First-principles data

Compound & Symmetry & Theory & Average volume per atom [Å³ per atom] & observed \\
\hline
In2RhSm & No. 63 & r2SCAN meta-GGA & 22.1 & volume = 21.79 Å³/atom (diffraction) \\
Zr6ZnN3 & No. 11 & r2SCAN meta-GGA & 16.0 & - \\